Computed values

[SCAN] Ni₂SSe [Cmmm, #65] (remark: doubtful: it includes the strain energy of another functional's geometry): ΔE relative to the P4̄m2 configuration = 28.96 meV atom⁻¹
[r2SCAN meta-GGA] Y₂Pt [Pnma, #62]: E_form = -1.03 eV per atom
[HSE06 hybrid DFT] Au₄Hg₃ [Immm, #71] (remark: doubtful: it relaxed to a cell whose proportions differ from the given one's by over 8%): calculated bandgap energy = 0.00 eV
[r2SCAN meta-GGA] Fe8Pt6CoPd [P-1]: longest Pt–neighbour distance in the first coordination sphere = 2.808 Å
[HSE06 hybrid DFT] MnCoF₆ [R3̄, #148] (remark: not the ground state): magnetization M = 0.75 μ_B/atom
[MACE-MPA-0 (machine-learned potential)] La2RhIn4Pb2 [I4/mmm]: lowest zone-center optical phonon frequency (negative if imaginary) = 36.86 cm^-1
[r2SCAN meta-GGA] VWB₄ [Pmmm, #47], +2% uniaxial strain along [100]: electronic density of states near the Fermi level (within about 0.2 eV) = 0.414 states/eV per atom, strain energy per atom = 5.541 meV atom⁻¹, stress along the uniaxial loading direction (positive for tension) = 10.69 GPa
[r2SCAN meta-GGA] LaCdPS [R3̄m, #166]: volume = 25.0 A^3/atom
[DFT (PBEsol)] Ti₃NbSi₂ [Fmm2, #42]: E_form = -0.73 eV per atom
[DFT (PBEsol)] GaFe [Pm-3m]: E_form = -0.14 eV per atom
[r2SCAN-L] SiCoGe [Pnma]: electronic density of states near the Fermi level (within about 0.4 eV) = 0.595 states/eV per atom
[r2SCAN meta-GGA] CdMnSe2 [Cm] (remark: doubtful): hole conductivity effective mass (directional harmonic mean) = 0.433 m_e
[WC] Ni₈PdAuSn₂ [P1̄, #2], at 5 GPa: electronic density of states near the Fermi level (within about 0.4 eV) = 1.285 states/eV per atom
[r2SCAN meta-GGA] NaCl-type ScP: E_form = -1.70 eV per atom; vs observed: formation enthalpy -343 kJ/mol (298 K, Knudsen effusion at 1767-2209 K)
[DFT (PBEsol)] SrCuSF [P4/nmm, #129], -2.4% uniaxial strain along [001]: photon energy at which the absorption coefficient reaches 10 μm⁻¹ = 2.807 eV, reflectance at 589 nm = 22.28 %, RI at 589 nm = 2.784, extinction coefficient k at 589 nm = 0.106, RI at 193 nm = 2.418, extinction coefficient k at 193 nm = 0.857
[r2SCAN+rVV10] CdCrRh₄Ga₂ [P4/mmm, #123]: volume = 14.1 A^3/atom
[PET-OMat-S (machine-learned potential)] KAlBiH [P3m1]: lowest zone-center optical phonon frequency (negative if imaginary) = 77.77 cm^-1
[r2SCAN meta-GGA] Hf3SiO [Cmcm]: E_form = -1.52 eV per atom
[HSE06+D3(BJ)] C20H12F2N4O4 [C2/c], +1.5% biaxial strain in the (100) plane: calculated bandgap energy = 2.51 eV
[r2SCAN meta-GGA] Ni₅Ge [C2/m, #12]: mean radius of the first coordination shell around the nickel site = 2.501 Å
[DFT (PBEsol)] Sr₂CdO₂I₂ [C2/m, #12]: total (electronic + ionic) dielectric constant = 11.4
[HSE06+D3] C₃H₁₂BN [R3m, #160], at 3 GPa: average electron effective mass = 1.41 m_e
[r2SCAN0] Cu₂InAlSe₄ [C2, #5]: median optical transition energy = 6.869 eV
[r2SCAN meta-GGA] CaMgTeSO₈ [P3m1, #156]: E_form = -1.94 eV per atom